DFT results

Be2PN3 [Cmc21], temperature: 300 by Boltzmann equation in PET-MAD, on a structure that the potential relaxed and DFT didn't → ratio of coherences' conductivity κC to total lattice thermal conductivity at 300 K (Boltzmann equation, machine-learned force field) 0.21 %, relative contribution of four-phonon processes to the scattering of heat-carrying modes at 300 K, from the Boltzmann transport equation with a machine-learned potential 3.0 %, MLIP-BTE mean free path Λ50 at 50% thermal conductivity accumulation at 300 K 121.8 nm, MLIP lattice thermal conductivity in the a direction at 300 K from the phonon BTE 87.87 W m-1 K-1, bb component of the lattice thermal conductivity tensor at 300 K (BTE with MLIP force constants) 109.32 W m-1 K-1, κL,c(300 K) from MLIP + phonon BTE 136.27 W m-1 K-1
Cd3ZnS4 [P-43m], temperature: 300 by Boltzmann equation in PET-MAD, on a structure that the potential relaxed and DFT didn't → ratio of coherences' conductivity κC to total lattice thermal conductivity at 300 K (Boltzmann equation, machine-learned force field) 1.48 %, relative contribution of four-phonon processes to the scattering of heat-carrying modes at 300 K, from the Boltzmann transport equation with a machine-learned potential 26.5 %, MLIP-BTE mean free path Λ50 at 50% thermal conductivity accumulation at 300 K 140.7 nm, MLIP lattice thermal conductivity in the a direction at 300 K from the phonon BTE 10.27 W m-1 K-1, bb component of the lattice thermal conductivity tensor at 300 K (BTE with MLIP force constants) 10.27 W m-1 K-1, κL,c(300 K) from MLIP + phonon BTE 10.27 W m-1 K-1
Ba3AlP3 (barium aluminum phosphide) [Cmce], temperature: 300 by Boltzmann equation in PET-MAD, on a structure that the potential relaxed and DFT didn't → ratio of coherences' conductivity κC to total lattice thermal conductivity at 300 K (Boltzmann equation, machine-learned force field) 9.94 %, relative contribution of four-phonon processes to the scattering of heat-carrying modes at 300 K, from the Boltzmann transport equation with a machine-learned potential 7.1 %, MLIP-BTE mean free path Λ50 at 50% thermal conductivity accumulation at 300 K 42.2 nm, MLIP lattice thermal conductivity in the a direction at 300 K from the phonon BTE 1.52 W m-1 K-1, bb component of the lattice thermal conductivity tensor at 300 K (BTE with MLIP force constants) 1.60 W m-1 K-1, κL,c(300 K) from MLIP + phonon BTE 1.67 W m-1 K-1
MgSiN2 [Pna21], temperature: 300 by Boltzmann equation in PET-MAD, on a structure that the potential relaxed and DFT didn't → ratio of coherences' conductivity κC to total lattice thermal conductivity at 300 K (Boltzmann equation, machine-learned force field) 0.69 %, relative contribution of four-phonon processes to the scattering of heat-carrying modes at 300 K, from the Boltzmann transport equation with a machine-learned potential 2.0 %, MLIP-BTE mean free path Λ50 at 50% thermal conductivity accumulation at 300 K 180.7 nm, MLIP lattice thermal conductivity in the a direction at 300 K from the phonon BTE 46.32 W m-1 K-1, bb component of the lattice thermal conductivity tensor at 300 K (BTE with MLIP force constants) 49.91 W m-1 K-1, κL,c(300 K) from MLIP + phonon BTE 49.47 W m-1 K-1
Cu2InGaS4 (copper indium gallium sulfide) [I-4], temperature: 300 by Boltzmann equation in PET-MAD, on a structure that the potential relaxed and DFT didn't → ratio of coherences' conductivity κC to total lattice thermal conductivity at 300 K (Boltzmann equation, machine-learned force field) 2.63 %, relative contribution of four-phonon processes to the scattering of heat-carrying modes at 300 K, from the Boltzmann transport equation with a machine-learned potential 21.9 %, MLIP-BTE mean free path Λ50 at 50% thermal conductivity accumulation at 300 K 113.4 nm, MLIP lattice thermal conductivity in the a direction at 300 K from the phonon BTE 5.40 W m-1 K-1, bb component of the lattice thermal conductivity tensor at 300 K (BTE with MLIP force constants) 5.40 W m-1 K-1, κL,c(300 K) from MLIP + phonon BTE 5.52 W m-1 K-1
ZnGa2O4 (zinc gallate) [Fd-3m], temperature: 300 by Boltzmann equation in PET-MAD, on a structure that the potential relaxed and DFT didn't → ratio of coherences' conductivity κC to total lattice thermal conductivity at 300 K (Boltzmann equation, machine-learned force field) 4.00 %, relative contribution of four-phonon processes to the scattering of heat-carrying modes at 300 K, from the Boltzmann transport equation with a machine-learned potential 3.0 %, MLIP-BTE mean free path Λ50 at 50% thermal conductivity accumulation at 300 K 117.7 nm, MLIP lattice thermal conductivity in the a direction at 300 K from the phonon BTE 21.06 W m-1 K-1, bb component of the lattice thermal conductivity tensor at 300 K (BTE with MLIP force constants) 21.06 W m-1 K-1, κL,c(300 K) from MLIP + phonon BTE 21.06 W m-1 K-1; vs experimental value: thermal conductivity = 19.46 W/(m K) (polycrystal, 295 K), thermal conductivity = 22.1 W/(m K) (spinel, single crystal, 298 K)
BeTe (beryllium telluride) [F-43m], temperature: 300 by Boltzmann equation in PET-MAD, on a structure that the potential relaxed and DFT didn't → ratio of coherences' conductivity κC to total lattice thermal conductivity at 300 K (Boltzmann equation, machine-learned force field) 0.49 %, relative contribution of four-phonon processes to the scattering of heat-carrying modes at 300 K, from the Boltzmann transport equation with a machine-learned potential 14.3 %, MLIP-BTE mean free path Λ50 at 50% thermal conductivity accumulation at 300 K 166.8 nm, MLIP lattice thermal conductivity in the a direction at 300 K from the phonon BTE 74.67 W m-1 K-1, bb component of the lattice thermal conductivity tensor at 300 K (BTE with MLIP force constants) 74.67 W m-1 K-1, κL,c(300 K) from MLIP + phonon BTE 74.67 W m-1 K-1
GeInSe [R-3m], temperature: 300, grain: 20 by Boltzmann equation in PET-MAD, on a structure that the potential relaxed and DFT didn't → ratio of coherences' conductivity κC to total lattice thermal conductivity at 300 K (Boltzmann equation, machine-learned force field) 0.37 %, relative contribution of four-phonon processes to the scattering of heat-carrying modes at 300 K, from the Boltzmann transport equation with a machine-learned potential 12.8 %, MLIP-BTE mean free path Λ50 at 50% thermal conductivity accumulation at 300 K 84.2 nm, MLIP lattice thermal conductivity in the a direction at 300 K from the phonon BTE 16.30 W m-1 K-1, bb component of the lattice thermal conductivity tensor at 300 K (BTE with MLIP force constants) 16.30 W m-1 K-1, κL,c(300 K) from MLIP + phonon BTE 1.55 W m-1 K-1
ZnNiMnO4 (zinc nickel manganese oxide) [P4322], temperature: 300, grain: 20 by Boltzmann equation in PET-OMat, on a structure that the potential relaxed and DFT didn't → ratio of coherences' conductivity κC to total lattice thermal conductivity at 300 K (Boltzmann equation, machine-learned force field) 1.97 %, relative contribution of four-phonon processes to the scattering of heat-carrying modes at 300 K, from the Boltzmann transport equation with a machine-learned potential 4.1 %, MLIP-BTE mean free path Λ50 at 50% thermal conductivity accumulation at 300 K 150.1 nm, MLIP lattice thermal conductivity in the a direction at 300 K from the phonon BTE 19.87 W m-1 K-1, bb component of the lattice thermal conductivity tensor at 300 K (BTE with MLIP force constants) 19.87 W m-1 K-1, κL,c(300 K) from MLIP + phonon BTE 21.73 W m-1 K-1
Ag2Ga2Se3Te [C2], temperature: 300 by Boltzmann equation in PET-MAD, on a structure that the potential relaxed and DFT didn't → ratio of coherences' conductivity κC to total lattice thermal conductivity at 300 K (Boltzmann equation, machine-learned force field) 12.15 %, relative contribution of four-phonon processes to the scattering of heat-carrying modes at 300 K, from the Boltzmann transport equation with a machine-learned potential 23.6 %, MLIP-BTE mean free path Λ50 at 50% thermal conductivity accumulation at 300 K 14.9 nm, MLIP lattice thermal conductivity in the a direction at 300 K from the phonon BTE 0.88 W m-1 K-1, bb component of the lattice thermal conductivity tensor at 300 K (BTE with MLIP force constants) 0.84 W m-1 K-1, κL,c(300 K) from MLIP + phonon BTE 1.00 W m-1 K-1
NiV2O5 (nickel vanadium oxide) [Cmcm], temperature: 300 by Boltzmann equation in PET-OMat, on a structure that the potential relaxed and DFT didn't → ratio of coherences' conductivity κC to total lattice thermal conductivity at 300 K (Boltzmann equation, machine-learned force field) 10.90 %, relative contribution of four-phonon processes to the scattering of heat-carrying modes at 300 K, from the Boltzmann transport equation with a machine-learned potential 17.4 %, MLIP-BTE mean free path Λ50 at 50% thermal conductivity accumulation at 300 K 10.7 nm, MLIP lattice thermal conductivity in the a direction at 300 K from the phonon BTE 5.04 W m-1 K-1, bb component of the lattice thermal conductivity tensor at 300 K (BTE with MLIP force constants) 2.19 W m-1 K-1, κL,c(300 K) from MLIP + phonon BTE 3.86 W m-1 K-1
SrNb4O10 (strontium niobium oxide) [P1], temperature: 300 by Boltzmann equation in PET-MAD, on a structure that the potential relaxed and DFT didn't → ratio of coherences' conductivity κC to total lattice thermal conductivity at 300 K (Boltzmann equation, machine-learned force field) 11.32 %, relative contribution of four-phonon processes to the scattering of heat-carrying modes at 300 K, from the Boltzmann transport equation with a machine-learned potential 3.9 %, MLIP-BTE mean free path Λ50 at 50% thermal conductivity accumulation at 300 K 27.2 nm, MLIP lattice thermal conductivity in the a direction at 300 K from the phonon BTE 4.53 W m-1 K-1, bb component of the lattice thermal conductivity tensor at 300 K (BTE with MLIP force constants) 4.49 W m-1 K-1, κL,c(300 K) from MLIP + phonon BTE 3.13 W m-1 K-1
AsNbO5 [P4/n], temperature: 300 by Boltzmann equation in PET-MAD, on a structure that the potential relaxed and DFT didn't → ratio of coherences' conductivity κC to total lattice thermal conductivity at 300 K (Boltzmann equation, machine-learned force field) 3.10 %, relative contribution of four-phonon processes to the scattering of heat-carrying modes at 300 K, from the Boltzmann transport equation with a machine-learned potential 5.3 %, MLIP-BTE mean free path Λ50 at 50% thermal conductivity accumulation at 300 K 36.0 nm, MLIP lattice thermal conductivity in the a direction at 300 K from the phonon BTE 10.97 W m-1 K-1, bb component of the lattice thermal conductivity tensor at 300 K (BTE with MLIP force constants) 10.97 W m-1 K-1, κL,c(300 K) from MLIP + phonon BTE 6.61 W m-1 K-1
Zn2Sn2As3P [C2], temperature: 300 by Boltzmann equation in PET-MAD, on a structure that the potential relaxed and DFT didn't → ratio of coherences' conductivity κC to total lattice thermal conductivity at 300 K (Boltzmann equation, machine-learned force field) 0.50 %, relative contribution of four-phonon processes to the scattering of heat-carrying modes at 300 K, from the Boltzmann transport equation with a machine-learned potential 8.2 %, MLIP-BTE mean free path Λ50 at 50% thermal conductivity accumulation at 300 K 314.7 nm, MLIP lattice thermal conductivity in the a direction at 300 K from the phonon BTE 18.43 W m-1 K-1, bb component of the lattice thermal conductivity tensor at 300 K (BTE with MLIP force constants) 18.51 W m-1 K-1, κL,c(300 K) from MLIP + phonon BTE 17.56 W m-1 K-1; vs experimental value: ZnSnP0.5As1.5 (alloy, I-42d): thermal conductivity = 2.8 W/(m K) (300 K, flash thermal diffusivity)
NaTiHAs2O8 [Pc], temperature: 300 by Boltzmann equation in PET-MAD, on a structure that the potential relaxed and DFT didn't → ratio of coherences' conductivity κC to total lattice thermal conductivity at 300 K (Boltzmann equation, machine-learned force field) 38.00 %, relative contribution of four-phonon processes to the scattering of heat-carrying modes at 300 K, from the Boltzmann transport equation with a machine-learned potential 18.0 %, MLIP-BTE mean free path Λ50 at 50% thermal conductivity accumulation at 300 K 5.1 nm, MLIP lattice thermal conductivity in the a direction at 300 K from the phonon BTE 2.65 W m-1 K-1, bb component of the lattice thermal conductivity tensor at 300 K (BTE with MLIP force constants) 1.63 W m-1 K-1, κL,c(300 K) from MLIP + phonon BTE 1.71 W m-1 K-1
Zn3BeS4 (zinc beryllium sulfide) [I-42m], temperature: 300, grain: 20 by Boltzmann equation in PET-MAD, on a structure that the potential relaxed and DFT didn't → ratio of coherences' conductivity κC to total lattice thermal conductivity at 300 K (Boltzmann equation, machine-learned force field) 0.45 %, relative contribution of four-phonon processes to the scattering of heat-carrying modes at 300 K, from the Boltzmann transport equation with a machine-learned potential 9.4 %, MLIP-BTE mean free path Λ50 at 50% thermal conductivity accumulation at 300 K 222.8 nm, MLIP lattice thermal conductivity in the a direction at 300 K from the phonon BTE 19.06 W m-1 K-1, bb component of the lattice thermal conductivity tensor at 300 K (BTE with MLIP force constants) 19.06 W m-1 K-1, κL,c(300 K) from MLIP + phonon BTE 17.54 W m-1 K-1
CuIn3Sb2Te2 [P-4m2], temperature: 300 by Boltzmann equation in PET-MAD, on a structure that the potential relaxed and DFT didn't → ratio of coherences' conductivity κC to total lattice thermal conductivity at 300 K (Boltzmann equation, machine-learned force field) 0.96 %, relative contribution of four-phonon processes to the scattering of heat-carrying modes at 300 K, from the Boltzmann transport equation with a machine-learned potential 17.0 %, MLIP-BTE mean free path Λ50 at 50% thermal conductivity accumulation at 300 K 128.2 nm, MLIP lattice thermal conductivity in the a direction at 300 K from the phonon BTE 8.77 W m-1 K-1, bb component of the lattice thermal conductivity tensor at 300 K (BTE with MLIP force constants) 8.77 W m-1 K-1, κL,c(300 K) from MLIP + phonon BTE 7.29 W m-1 K-1
ZnF2 (zinc difluoride) [Pbcn], temperature: 300, grain: 20 by Boltzmann equation in PET-MAD, on a structure that the potential relaxed and DFT didn't → ratio of coherences' conductivity κC to total lattice thermal conductivity at 300 K (Boltzmann equation, machine-learned force field) 10.85 %, relative contribution of four-phonon processes to the scattering of heat-carrying modes at 300 K, from the Boltzmann transport equation with a machine-learned potential 8.5 %, MLIP-BTE mean free path Λ50 at 50% thermal conductivity accumulation at 300 K 12.9 nm, MLIP lattice thermal conductivity in the a direction at 300 K from the phonon BTE 4.98 W m-1 K-1, bb component of the lattice thermal conductivity tensor at 300 K (BTE with MLIP force constants) 4.71 W m-1 K-1, κL,c(300 K) from MLIP + phonon BTE 5.68 W m-1 K-1
ZrS2 [P-3m1], temperature: 300 by Boltzmann equation in PET-MAD, on a structure that the potential relaxed and DFT didn't → ratio of coherences' conductivity κC to total lattice thermal conductivity at 300 K (Boltzmann equation, machine-learned force field) 0.90 %, relative contribution of four-phonon processes to the scattering of heat-carrying modes at 300 K, from the Boltzmann transport equation with a machine-learned potential 7.9 %, MLIP-BTE mean free path Λ50 at 50% thermal conductivity accumulation at 300 K 46.6 nm, MLIP lattice thermal conductivity in the a direction at 300 K from the phonon BTE 15.29 W m-1 K-1, bb component of the lattice thermal conductivity tensor at 300 K (BTE with MLIP force constants) 15.29 W m-1 K-1, κL,c(300 K) from MLIP + phonon BTE 1.07 W m-1 K-1; vs experimental value: thermal conductivity = 2.22 W/(m K)
Sr2Ge3O8 [P63mc], temperature: 300 by Boltzmann equation in PET-MAD, on a structure that the potential relaxed and DFT didn't → ratio of coherences' conductivity κC to total lattice thermal conductivity at 300 K (Boltzmann equation, machine-learned force field) 17.47 %, relative contribution of four-phonon processes to the scattering of heat-carrying modes at 300 K, from the Boltzmann transport equation with a machine-learned potential 3.7 %, MLIP-BTE mean free path Λ50 at 50% thermal conductivity accumulation at 300 K 17.8 nm, MLIP lattice thermal conductivity in the a direction at 300 K from the phonon BTE 3.17 W m-1 K-1, bb component of the lattice thermal conductivity tensor at 300 K (BTE with MLIP force constants) 3.17 W m-1 K-1, κL,c(300 K) from MLIP + phonon BTE 2.57 W m-1 K-1
Sc2O3 (scandium(III) oxide) [Ia-3], temperature: 300 by Boltzmann equation in PET-MAD, on a structure that the potential relaxed and DFT didn't → ratio of coherences' conductivity κC to total lattice thermal conductivity at 300 K (Boltzmann equation, machine-learned force field) 9.40 %, relative contribution of four-phonon processes to the scattering of heat-carrying modes at 300 K, from the Boltzmann transport equation with a machine-learned potential 2.4 %, MLIP-BTE mean free path Λ50 at 50% thermal conductivity accumulation at 300 K 72.5 nm, MLIP lattice thermal conductivity in the a direction at 300 K from the phonon BTE 12.67 W m-1 K-1, bb component of the lattice thermal conductivity tensor at 300 K (BTE with MLIP force constants) 12.67 W m-1 K-1, κL,c(300 K) from MLIP + phonon BTE 12.67 W m-1 K-1; vs experimental value: thermal conductivity = 17 W/(m K) (bixbyite, 298 K), thermal conductivity = 17 W/(m K) (polycrystal, 300 K)
ZnTiF6 (zinc hexafluorotitanate) [R-3], temperature: 300 by Boltzmann equation in PET-MAD, on a structure that the potential relaxed and DFT didn't → ratio of coherences' conductivity κC to total lattice thermal conductivity at 300 K (Boltzmann equation, machine-learned force field) 14.78 %, relative contribution of four-phonon processes to the scattering of heat-carrying modes at 300 K, from the Boltzmann transport equation with a machine-learned potential 16.7 %, MLIP-BTE mean free path Λ50 at 50% thermal conductivity accumulation at 300 K 6.5 nm, MLIP lattice thermal conductivity in the a direction at 300 K from the phonon BTE 2.69 W m-1 K-1, bb component of the lattice thermal conductivity tensor at 300 K (BTE with MLIP force constants) 2.69 W m-1 K-1, κL,c(300 K) from MLIP + phonon BTE 3.64 W m-1 K-1
As4GeHg2Si [I-4], temperature: 300 by Boltzmann equation in PET-MAD, on a structure that the potential relaxed and DFT didn't → ratio of coherences' conductivity κC to total lattice thermal conductivity at 300 K (Boltzmann equation, machine-learned force field) 2.18 %, relative contribution of four-phonon processes to the scattering of heat-carrying modes at 300 K, from the Boltzmann transport equation with a machine-learned potential 15.5 %, MLIP-BTE mean free path Λ50 at 50% thermal conductivity accumulation at 300 K 120.9 nm, MLIP lattice thermal conductivity in the a direction at 300 K from the phonon BTE 2.88 W m-1 K-1, bb component of the lattice thermal conductivity tensor at 300 K (BTE with MLIP force constants) 2.88 W m-1 K-1, κL,c(300 K) from MLIP + phonon BTE 2.84 W m-1 K-1
Al2GeMgN4 [Pmn21], temperature: 300 by Boltzmann equation in PET-MAD, on a structure that the potential relaxed and DFT didn't → ratio of coherences' conductivity κC to total lattice thermal conductivity at 300 K (Boltzmann equation, machine-learned force field) 0.25 %, relative contribution of four-phonon processes to the scattering of heat-carrying modes at 300 K, from the Boltzmann transport equation with a machine-learned potential 1.6 %, MLIP-BTE mean free path Λ50 at 50% thermal conductivity accumulation at 300 K 296.5 nm, MLIP lattice thermal conductivity in the a direction at 300 K from the phonon BTE 84.76 W m-1 K-1, bb component of the lattice thermal conductivity tensor at 300 K (BTE with MLIP force constants) 83.55 W m-1 K-1, κL,c(300 K) from MLIP + phonon BTE 80.97 W m-1 K-1